First-principles data

formula  symmetry  case  experimental value  theory  remark  result
CdI2-type HfSe₂  -  +3.38% shear deformation between [11-20] and [1-100]  unstrained HfSe2 (1T, P-3m1): smallest direct gap 2.02 eV (reflectivity)  HSE06+D3  -  theoretical smallest direct gap 1.968 eV; strain-induced change in total energy 4.111 meV per atom; shear stress σ_s 1.658 GPa
Bi6 S2 Te7  No. 12  (100) plane strained biaxially by -1.5%  -  HSE06+D3(BJ)  -  theoretical band gap 0.81 eV
C₁₀H₁₀Cl₄N₂Pt  No. 12  at p = 1.5 GPa  C10H10Cl4N2Pt (C2/m): b = 11.695 Å (single crystal, 173 K, single-crystal X-ray diffraction, on the paper's own axes)  r2SCAN+D3(BJ)  -  cell length a 9.824 Å; lattice constant b 11.50 Å; lattice parameter c 6.651 Å; theoretical density 2.839 g/cc; average distance from each atom to its closest neighbor 1.321 Å; shortest center-to-vertex distance in the H coordination polyhedron 1.030 Å
orthorhombic LaTaO₄  -  under uniaxial strain of -1.5% in the [100] direction  unstrained LaTaO4 (Cmc21): volume 13.63 Å³/atom (diffraction)  r2SCAN meta-GGA  -  average volume per atom 13.6 Å³ per atom
double perovskite Ba₂FeMoO₆  -  (110) plane strained biaxially by -2.4%  unstrained Ba2FeMoO6 (Fm-3m): saturation moment per atom 0.372 μB (polycrystal, 10 K, SQUID magnetometry)  DFT (PBEsol)  -  total magnetic moment per atom 0.40 μ_B/atom
Co2 Nb1 Ni1  No. 123  -  -  SOGGA11  doubtful: it includes the strain energy of another functional's geometry  ΔE_f -0.18 eV/atom
Ca4N2HBr  R-3m  -  -  DFT (PBEsol)  -  ΔE_f -1.22 eV/atom
Mo1 Rh5 Ru1 Ta1  No. 25  at the lattice parameters of TaMoRuCo₅  -  r2SCAN-L  -  average DOS within approximately ±0.2 eV of the Fermi level 0.459 states/eV per atom
Al3 Ni2  No. 139  -  -  PET-OMat-S (machine-learned potential)  -  average volume per atom 12.8 Å³ per atom
Br6 In2 W1  No. 225  -  -  HSE06 hybrid DFT  -  theoretical band gap 0.00 eV
F4 Mg1 Sr1  No. 63  -  -  PET-MAD-S 1.6 (machine-learned potential)  -  ΔE_f -4.02 eV/atom
Ta3B2  P4/mbm  -4.5% biaxial strain in the (110) plane, other dimensions held  -  SG4  -  average DOS within approximately ±0.2 eV of the Fermi level 0.252 states/eV per atom; strain-induced change in total energy 117.2 meV per atom; avg. in-plane stress (+ = tension) -37.29 GPa
CsCl-type InLa  No. 221  -  -  r2SCAN+SOC  doubtful: it includes the strain energy of another functional's geometry  ΔE_f -0.65 eV/atom
Fe1 O4 Si4  No. 65  -  -  HSE06 hybrid DFT  -  theoretical band gap 0.00 eV
As3 Ga6 In1 N4  No. 160  -  -  optPBE-vdW  -  average DOS within approximately ±0.4 eV of the Fermi level 0.107 states/eV per atom
Cr1 Mo2 N4 Nb1  No. 156  -  -  r2SCAN meta-GGA  -  average volume per atom 9.8 Å³ per atom